Crystal  Space group  System  Functional  Remark  Result  observed
Lu2SI2  R-3m, No. 166  -  r²SCAN+rVV10  -  total magnetic moment per atom 0.00 μB per atom  -
Li2NiFe3F12  Cmm2, No. 35  -  r²SCAN+U  the magnetic order is undecided  total magnetic moment per atom 0.00 μB per atom  -
BaMg5Bi4  P-3m1  -  r2SCAN  -  volume per atom 31.1 Å³ per atom  -
La2ZnTiO6  I4/m, No. 87  -  r2SCAN  -  volume per atom 12.2 Å³ per atom  La2ZnTiO6 (P21/c): volume = 12.33 Å³/atom (diffraction)
Rb2CaH4  I4/mmm  gap: HSE06, wavelength: 589, thickness: 500  r²SCAN with independent particles and HSE06's gap  -  high-frequency dielectric constant ε∞ in the independent-particle approximation 2.69  -
Lu2O2Se  P-3m1, No. 164  -  r²SCAN+rVV10  -  computed bandgap 2.49 eV  -
PtRuF8  P-1, No. 2  -  r2SCAN  -  maximum atomic magnetic moment μ_max 1.03 Bohr magnetons; magnetic polarization J 0.00 T; energy advantage of parallel spin alignment over the best alternative arrangement -2 meV per magnetic atom  -
RbAlC  C2/m, No. 12  -  r²SCAN+rVV10  -  total magnetic moment per atom 0.00 μB per atom  -